DFT results

[r²SCAN+U] NbMnLaSrO6 (No. 7): largest magnetic moment from the spin density integrated over an atomic sphere = 4.21 Bohr magnetons, energy of the lowest competing magnetic order relative to the lowest altermagnetic order = -2.4 meV per magnetic atom
[r²SCAN] MnYS3 (No. 62): largest magnetic moment from the spin density integrated over an atomic sphere = 3.62 Bohr magnetons, energy of the lowest competing magnetic order relative to the lowest altermagnetic order = -77 meV per magnetic atom
[r²SCAN+U+rVV10] MoAgCs2Cl6 (No. 166): largest magnetic moment from the spin density integrated over an atomic sphere = 2.17 Bohr magnetons
[r²SCAN+rVV10] ReRb2Br2Cl4 (No. 139): largest magnetic moment from the spin density integrated over an atomic sphere = 1.82 Bohr magnetons
[r²SCAN+U] BaMo3(BO3)4 (C2): largest magnetic moment from the spin density integrated over an atomic sphere = 1.68 Bohr magnetons
[r²SCAN] Fe2Na3S4 (No. 62): largest magnetic moment from the spin density integrated over an atomic sphere = 3.36 Bohr magnetons, mean spin splitting ⟨ΔEs⟩ of the filled bands (topmost 1 eV) = 0.016 eV, mean spin-splitting energy over the first 1 eV of the unoccupied bands = 0.006 eV
[r²SCAN+U] TlCoCl3 (Pbca): largest magnetic moment from the spin density integrated over an atomic sphere = 2.66 Bohr magnetons, mean spin splitting ⟨ΔEs⟩ of the filled bands (topmost 1 eV) = 0.006 eV, mean spin-splitting energy over the first 1 eV of the unoccupied bands = 0.003 eV, energy of the lowest competing magnetic order relative to the lowest altermagnetic order = 0.1 meV per magnetic atom
[r²SCAN+U] V2O2F3 (No. 9): largest magnetic moment from the spin density integrated over an atomic sphere = 1.39 Bohr magnetons, energy of the lowest competing magnetic order relative to the lowest altermagnetic order = -33 meV per magnetic atom
[r²SCAN] SnMn3C (No. 221): largest magnetic moment from the spin density integrated over an atomic sphere = 3.04 Bohr magnetons; vs expt.: ordered moment 2.4 μB (cubic antiperovskite, powder, for Mn, neutron diffraction)
[r²SCAN+U] UCr2O6 (No. 162): largest magnetic moment from the spin density integrated over an atomic sphere = 2.36 Bohr magnetons
[r²SCAN+U+rVV10] MoO(HSO4)(SO4) (P21/c): largest magnetic moment from the spin density integrated over an atomic sphere = 0.42 Bohr magnetons, energy of the lowest competing magnetic order relative to the lowest altermagnetic order = -0.1 meV per magnetic atom
[r²SCAN] Co2LaGe2 (No. 129): largest magnetic moment from the spin density integrated over an atomic sphere = 1.53 Bohr magnetons
[r²SCAN+U] Co2AgF6 (No. 2): largest magnetic moment from the spin density integrated over an atomic sphere = 2.66 Bohr magnetons
[r²SCAN] WAgO4 (No. 13): largest magnetic moment from the spin density integrated over an atomic sphere = 0.41 Bohr magnetons
[r²SCAN] CrVB4 (No. 71): largest magnetic moment from the spin density integrated over an atomic sphere = 1.98 Bohr magnetons
[r²SCAN] Sn4Pt2Fe (No. 166): largest magnetic moment from the spin density integrated over an atomic sphere = 2.87 Bohr magnetons
[r²SCAN+rVV10] U2YK3Se6 (No. 12): largest magnetic moment from the spin density integrated over an atomic sphere = 2.67 Bohr magnetons
[r²SCAN+U+rVV10] MnCaTlCl6 (No. 147): largest magnetic moment from the spin density integrated over an atomic sphere = 4.37 Bohr magnetons
[r²SCAN] Sc4S (No. 166): largest magnetic moment from the spin density integrated over an atomic sphere = 0.54 Bohr magnetons
[r²SCAN] Mn8Ge (Fmmm): largest magnetic moment from the spin density integrated over an atomic sphere = 3.80 Bohr magnetons
[r²SCAN+U] CeV3B4O12 (No. 155): largest magnetic moment from the spin density integrated over an atomic sphere = 1.55 Bohr magnetons
[r²SCAN+rVV10] MnInZrTe3 (Cmcm): largest magnetic moment from the spin density integrated over an atomic sphere = 4.03 Bohr magnetons
[r²SCAN] PtRh3Co (No. 63): largest magnetic moment from the spin density integrated over an atomic sphere = 2.23 Bohr magnetons
[r²SCAN] NpNi2 (Fd-3m): largest magnetic moment from the spin density integrated over an atomic sphere = 3.41 Bohr magnetons
[r²SCAN] GaV2 (No. 63): largest magnetic moment from the spin density integrated over an atomic sphere = 0.87 Bohr magnetons
[r²SCAN+U] MoY2CaO6 (No. 1): largest magnetic moment from the spin density integrated over an atomic sphere = 1.11 Bohr magnetons
[r²SCAN] MnMoV2 (No. 123): largest magnetic moment from the spin density integrated over an atomic sphere = 2.92 Bohr magnetons
[r²SCAN] CrNi2Pd9 (P4/mmm): largest magnetic moment from the spin density integrated over an atomic sphere = 3.33 Bohr magnetons
[r²SCAN] RhCaSr2O6 (No. 14): largest magnetic moment from the spin density integrated over an atomic sphere = 1.27 Bohr magnetons, mean spin splitting ⟨ΔEs⟩ of the filled bands (topmost 1 eV) = 0.023 eV, mean spin-splitting energy over the first 1 eV of the unoccupied bands = 0.011 eV, energy of the lowest competing magnetic order relative to the lowest altermagnetic order = -0.5 meV per magnetic atom
[r²SCAN] FeLa3Ca (No. 221): largest magnetic moment from the spin density integrated over an atomic sphere = 1.48 Bohr magnetons
[r²SCAN] RuLaSr2O6 (No. 12): largest magnetic moment from the spin density integrated over an atomic sphere = 1.63 Bohr magnetons
[r²SCAN+rVV10] RbNpTeSe (R3m): largest magnetic moment from the spin density integrated over an atomic sphere = 3.78 Bohr magnetons